First-principles data

CaScSn in I4/mmm, (001) surface; PBE; specific surface energy 0.44 J m⁻²
Al1 Na1 S5 Zn3 in Pmn2$_{1}$; HSE06; calculated band gap E$_{g}$ 3.13 eV
bromellite (BeO), (10$\bar{1}$0) face; r²SCAN+rVV10; E$_{vac}$ − E$_{VBM}$ 7.37 eV
Li4CaCdO4 in P2/m; r2SCAN; cell volume per atom 10.2 A^3/atom
B2 HfRu in Pm-3m, (210) surface; PBE; vacuum work function 3.82 eV
B19 MoIr; r2SCAN; E$_{form}$ -0.34 eV per atom
Be1 Pa1 Ru3 in Pm$\bar{3}$m, spin-paired calculation; r2SCAN; modulus of rigidity 103 GPa; Young's modulus E 266 GPa
rock-salt HfN, compare: structure; RPBE; V$_{RPBE}$ 11.96 A^3/atom; RPBE enthalpy of formation ΔH$_{f}$ at 0 K -1.464 eV per atom [experiment: volume 11.53 Å³/atom (diffraction), formation enthalpy -373.6 kJ/mol (cubic, 298 K)]
B4 O5 S1 in P$\bar{1}$; r²SCAN+rVV10; energy above the lowest-energy combination of other phases 40 meV per atom
half-Heusler ZrPdGe; r2SCAN; net magnetization 0.00 μB per atom
rock-salt HgTe in Fm-3m, (100) surface; PBE; vacuum work function 4.84 eV [experiment: HgTe (F-43m): work function 5.9 eV]
B2 ZrIr(110); PBE; vacuum work function 3.81 eV
Cu1 I1 in F$\bar{4}$3m; r²SCAN+rVV10; ρ 6.02 g/cm^3; energy above the lowest-energy combination of other phases 26 meV per atom; crystal binding energy relative to isolated atoms 2.96 eV per atom [experiment: Cu1 I1 (marshite, F-43m): density 5.62 g/cm³ (298 K)]
Bi1 F4 Rb1 in P4/mmm; r2SCAN; ρ 5.86 g/cm^3; energy above the lowest-energy combination of other phases 30 meV per atom; crystal binding energy relative to isolated atoms 3.84 eV per atom [experiment: Bi1 F4 Rb1 (Fm-3m): density 6.3 g/cm³]
Li2 N2 Th1(0001) in P$\bar{3}$m1; r2SCAN; specific surface energy 0.80 J m⁻²
VReSi4 in P4/mmm, (110) surface; RPBE; energy of carbon adsorption with the revised Perdew–Burke–Ernzerhof (RPBE) functional 1.74 eV; energy of oxygen adsorption with the revised Perdew–Burke–Ernzerhof (RPBE) functional -0.85 eV; ΔE_C* − ΔE_O* (RPBE) 2.59 eV